Calculated properties

Hf2N2S [P-3m1] was studied in evGW0, where its calculated band gap equals 1.98 eV. Na2Si [P3121] was studied in HSE06, where its calculated band gap equals 0.00 eV. spinel MgSc2Se4 [Fd-3m] was studied in G0W0 with spin-orbit coupling, where its calculated band gap equals 2.66 eV. In experiments on MgSc2Se4 (Fd-3m), the band gap is 2.3 eV (powder, optical absorption). barium monoferrite (BaFe2S4) was studied in HSE06, where its calculated band gap equals 2.36 eV. copper monoxide (CuO) [P4_2/m] was studied in HSE06, where its calculated band gap equals 2.66 eV. Within r2SCAN, Fe2Ni2Ir [P2/m] is found to have a calculated band gap of 0.00 eV. Within r2SCAN, LiMnP [P-62m] is found to have a calculated band gap of 0.00 eV. Within r2SCANh, nickel(II) stannate (NiSnO3) [R-3] is found to have a calculated band gap of 3.14 eV. Within r2SCAN, GaHfN2 [Pm] is found to have a calculated band gap of 0.00 eV. Within r2SCAN, MgTi5Cr6Ge6 [Amm2] is found to have a calculated band gap of 0.00 eV. Within HSE06, AlTiTaO6 [Pnc2] is found to have a calculated band gap of 3.99 eV. Within r2SCAN+U, Ba2MnF7 [Cc] is found to have a calculated band gap of 1.82 eV.